DFT results

LDA gives CoPd6Si [No. 123] a net magnetization of 0.00 μB per atom.
MACE-MPA-0 (machine-learned potential) predicts that Li2TaNbO6 [R-3] (-1.5% biaxial strain in the (0001) plane) has an E_strain of 3.988 meV/atom and a ⟨σ∥⟩ (tension positive) of -3.920 GPa.
LDA predicts that ordered Ta0.4Nb0.6N [No. 12] has a DOS near EF (about ±0.2 eV) of 0.399 states/eV per atom.
GGA-PBEsol gives InAlP2 [P-4m2] a volume per atom of 22.8 Å³ per atom.
r²SCAN predicts that beta-FeB [Pnma] (spins alternating (010) planes) has a DOS near EF (about ±0.2 eV) of 0.406 states/eV per atom and a highest spin magnetic moment among all atomic sites of 1.761 μ_B. As measured, FeB (Pnma) has an ordered moment of 1.1 μB (for Fe, 4 K, magnetisation).
WC predicts that CdS3SeZn3 [No. 6] ((001) biaxial strain, ε∥ = +1.5%, ε⊥ = 0) has a theoretical Eg of 1.37 eV.
HSE gives InN2Y [No. 164] a theoretical Eg of 1.81 eV.
GGA-PBEsol predicts that ordered W5Ge0.5Si2.5 [No. 42] (uniaxial strain ∥ [010]: +3.6%, transverse dimensions constant) has a DOS near EF (about ±0.4 eV) of 0.579 states/eV per atom, an E_strain of 25.92 meV/atom and a σ (uniaxial, tension positive) of 15.44 GPa.
LDA gives trigonal Te [No. 152] (uniaxial strain ε = -2% along [11-20]) a volume per atom of 30.6 Å³ per atom. In experiments on unstrained Te (P3121), the volume is 33.94 Å³/atom (diffraction).
GGA-PBE gives Al2AsBN4 [No. 6] a shortest N–neighbor distance in the first coordination shell of 1.522 angstrom and a maximum first-shell bond length around nitrogen of 2.066 angstrom.
GGA-PBE predicts that a free-standing 2D crystal of Mo3SSe7W (both in-plane lattice constants changed by -2%) has an orientationally averaged effective hole mass (harmonic average) of 0.631 m_e, an E_strain of 11.78 meV/atom and a mean normal membrane stress (tension positive) of -3.019 N/m.
PET-MAD-S 1.6 (machine-learned potential) predicts that Sn6S3Se2Te [P4/mmm] has a formation enthalpy of -0.36 eV atom⁻¹.
GGA-PBE predicts that O6PbSrTi2 [No. 123] (applied [110]–[001] shear of +4.5%) has an E_strain of 7.793 meV/atom and a shear stress component of 4.541 GPa.
r²SCAN gives LaLuRu6Si4 [No. 191] (pressure: 4.5 GPa) a volume per atom of 15.8 Å³ per atom.
HSE03 predicts that InS2Ta [No. 187] has a theoretical Eg of 0.00 eV.
GGA-PBEsol predicts that LuO3Sc [No. 160] (uniaxial strain ε = -1.5% along [0001]) has an average transverse strain of 0.429 %.